{"formula": "Ta2CSi", "sg": "Pmn21", "xc": "DFT-HSE06", "calculated band gap [eV]": 0.0}
{"formula": "MnCdCl2", "sg": "C2/m", "xc": "DFT-r2SCAN", "volume [Å³ per atom]": 27}
{"formula": "ZrTaHf2", "sg": "Fm-3m", "xc": "SCAN+rVV10", "calculated band gap [eV]": 0.0}
{"formula": "ordered Mg0.5Hg0.5S0.25Se0.25Te0.5", "sg": "Cmm2", "xc": "DFT-PBEsol", "bulk modulus [GPa]": 44}
{"formula": "Zn2SnTe4", "sg": "P-42m", "xc": "DFT-HSE06", "formation energy [eV per atom]": -0.4}
{"formula": "SrMgAu2In2", "sg": "P-3m1", "xc": "DFT-PBEsol", "remark": "without LO-TO splitting", "highest zone-center phonon [cm⁻¹]": 190}
{"formula": "tetragonal AgGaS2", "case": "-3% biaxial strain parallel to (110)", "xc": "DFT-PBEsol", "lowest optical phonon at the zone centre (negative if imaginary) [cm⁻¹]": 21.59}
{"formula": "La2Al2S", "sg": "R-3m", "case": "same cell size and shape as La2Al2Se", "xc": "DFT-PBEsol", "phonon-limited resistivity at 300 K [μΩ cm]": 51}
{"formula": "CrAu4", "sg": "C2/m", "case": "+4.5% biaxial strain parallel to (001)", "xc": "HISS", "magnetic moment [μB per atom]": 0.0}
{"formula": "LiBrF2", "sg": "R-3m", "xc": "DFT-PBEsol", "formation energy [eV per atom]": -1.7}
{"formula": "ZrNi4Sn", "sg": "F-43m", "case": "same cell size and shape as ZrNi4Zn", "xc": "DFT-PBEsol", "phonon-limited resistivity at 300 K [μΩ cm]": 56}
{"formula": "IrSbTe", "sg": "Pmn21", "xc": "MACE-MPA-0 (machine-learned potential)", "highest zone-centre vibration of the computed cell [cm⁻¹]": 203.9}
{"formula": "LuCuOS", "sg": "Cmme", "xc": "DFT-HSE06", "volume [Å³ per atom]": 16}
{"formula": "AuPd", "sg": "I41/amd", "xc": "DFT-r2SCAN", "phonon-limited resistivity at 300 K [μΩ cm]": 3, "measured": "AuPd (alloy, Fm-3m): resistivity = 23.53 μΩ cm (293 K, recommended value from a critical evaluation of measurements)"}
{"formula": "orthorhombic WB", "case": "+2.4% uniaxial deformation along [010]", "xc": "HISS", "calculated band gap [eV]": 0.0, "measured": "unstrained WB (β, orthorhombic Bf CrB-type, Cmcm): band gap = 0 eV (metallic, no gap)"}
{"formula": "ordered TaW0.5Mo0.5C2", "sg": "Pmm2", "xc": "DFT-PBEsol", "lowest optical phonon at the zone centre (negative if imaginary) [cm⁻¹]": 92.45, "electron-phonon coupling constant λ": 0.963, "electrons' mean free path at 300 K [nm]": 2.771}
{"formula": "LuH2I", "sg": "R-3m", "xc": "HSE06+D3(BJ)", "elastic constant C13 [GPa]": 7.95, "elastic constant C33 [GPa]": 65.51, "elastic constant C44 [GPa]": 13.40, "Poisson's ratio (Hill average)": 0.232}
{"formula": "ordered Zn0.5Cd0.5Se", "sg": "P-4m2", "xc": "rVV10+SOC", "formation energy [eV per atom]": -0.6}
{"formula": "MnAl2Te4", "sg": "I-42m", "xc": "HISS", "calculated band gap [eV]": 2.4}
{"formula": "Lu2In2S", "sg": "R-3m", "case": "same cell size and shape as Sc2In2S", "xc": "vdW-DF2", "density of states within about 0.2 eV of the Fermi level [states/eV per atom]": 0.580}
{"formula": "AuPdAgIn", "sg": "Pmmm", "xc": "rMS-RPBEl", "calculated band gap [eV]": 0.0}
{"formula": "SbAsP6", "sg": "R3", "xc": "DFT-PBEsol", "formation energy [eV per atom]": 0.1}
{"formula": "PbTiO3", "sg": "P21/m", "case": "-3% biaxial strain parallel to (100)", "xc": "DFT-PBEsol", "energy relative to the unstrained cell [meV/atom]": 5.779, "mean in-plane stress, positive in tension [GPa]": -1.962}
{"formula": "ordered GaP0.25As0.5Sb0.25", "sg": "R3m", "xc": "DFT-HSE06", "volume [Å³ per atom]": 24}